First-principles data

rVV10 gives Mo substituting for Zr in ZrTiSe4 [P2/m] (1 in 4) a density of states N(E) averaged over approximately EF ± 0.4 eV of 0.346 states/eV per atom, a spin polarization ratio near the Fermi energy of 23.94 %, a total spin magnetic moment of the cell of 2.296 μB and a maximum local spin moment of 1.411 μB.

DFT-r2SCAN gives Heusler TiCo2Al a density of states N(E) averaged over approximately EF ± 0.4 eV of 0.342 states/eV per atom, a spin polarization ratio near the Fermi energy of 89.54 % and a maximum local spin moment of 0.784 μB. When it is measured, the ordered moment is 0.35 μB (for Co).

DFT-r2SCAN predicts that BaCu2AgIn [I4mm] has a density of states N(E) averaged over approximately EF ± 0.4 eV of 0.445 states/eV per atom.

MS-PBEl predicts that YNi2Al2 [No. 139] has a density of states N(E) averaged over approximately EF ± 0.4 eV of 0.712 states/eV per atom.

DFT-PBEsol gives Na substituting for Pd in kotulskite (PdTe) [P63/mmc] (1 in 16) a density of states N(E) averaged over approximately EF ± 0.4 eV of 0.499 states/eV per atom.

optB88-vdW predicts that TaPt3Se8 [No. 164] has a density of states N(E) averaged over approximately EF ± 0.4 eV of 0.254 states/eV per atom.

DFT-r2SCAN predicts that RuCo3Ge3Si [No. 146] has a density of states N(E) averaged over approximately EF ± 0.4 eV of 0.342 states/eV per atom, a spin polarization ratio near the Fermi energy of -10.81 % and a maximum local spin moment of 1.058 μB.

DFT-r2SCAN gives FeB-type HfSi a density of states N(E) averaged over approximately EF ± 0.4 eV of 0.254 states/eV per atom.